Calculated properties

Crystal & Space group & Case & Theory & Result & measured \\
\hline
GeO8Zr3 & P-43m, No. 215 & - & MACE-MPA-0 (machine-learned potential) & G_VRH 81.63 GPa; Young's modulus E in the Hill approximation 219.0 GPa; Voigt-Reuss-Hill Poisson ratio ν_VRH 0.341; speed of sound (longitudinal, polycrystalline) 7.620 km/s; S-wave velocity of the polycrystalline material 3.739 km/s; θD^el 558.1 K & - \\
C2Ge2Si3Sn & Cm, No. 8 & -0.5% biaxial strain in the (010) plane & DFT (LDA) & DOS near EF (about ±0.2 eV) 0.257 states/eV per atom & - \\
MoSe4Ta & - & 2D sheet, -1.5% uniaxial strain in its plane, at right angles to a shortest lattice vector & DFT-PBE & DOS near EF (about ±0.2 eV) 0.597 states/eV per atom; elastic strain energy 2.262 meV atom⁻¹; uniaxial stress (tension positive) -1.419 N/m & - \\
quartz (silica) & P3_221, No. 154 & -2% biaxial strain in the (0001) plane & BKS (force field) & average volume per atom 12.3 Å3/atom & unstrained SiO2 (P3221): volume 12.55 Å³/atom (diffraction) \\